Simulation summary

Formula  Space group  System  expt.  Theory  Mean atomic volume [Å³ per atom]
L12 AuAg3  Pm-3m  -  -  revPBE  18.2
Na3Hg2  P4/mbm, #127  -  Na3Hg2 (P42/mnm): volume 28.31 Å³/atom (diffraction)  PET-OMAD-S (machine-learned potential)  27.6
HfTiSn2O8  P3m1, #156  +1.5% strain applied along the [0001] axis  -  DFT (PBEsol)  28.4
ordered Hf0.25Zr0.75S2  P1, #1  -2.4% strain applied along the [100] axis  -  GFN1-xTB (tight binding)  20.9
antifluorite Na2O  -  -  volume 14.25 Å³/atom (diffraction)  DFT (LDA)  13.3
MgCdHgSe3  P3m1  -  -  MACE-MPA-0 (machine-learned potential)  29.5
wurtzite GaAs  P63mc  -1.6% uniaxial strain along [1-100]  unstrained GaAs (F-43m): volume 22.59 Å³/atom (diffraction)  SevenNet-0 (machine-learned potential)  23.6
WTi3C4  R-3m  +1% biaxial strain in the (0001) plane  -  PET-OMat-S (machine-learned potential)  10.4